DFT results

compound; symmetry; case; theory; result; experiment
NiCu2; Fm-3m; -; MACE-MPA-0 (machine-learned potential); volume per atom 14.1 Å^3/atom; -
Ni; Fm-3m; -; PBE+D2; volume per atom 10.4 Å^3/atom; volume = 10.94 Å³/atom (293 K, diffraction)
CoAg2Cu; Ama2; +2% uniaxial strain along [010], other dimensions held; GGA-PBEsol; calculated band gap 0.00 eV; -
rhombohedral scandium indium oxide (ScInO3); R-3; +1% biaxial strain in the (0001) plane, other dimensions held; GGA-PBEsol; total (electronic + ionic) dielectric constant 14.2; -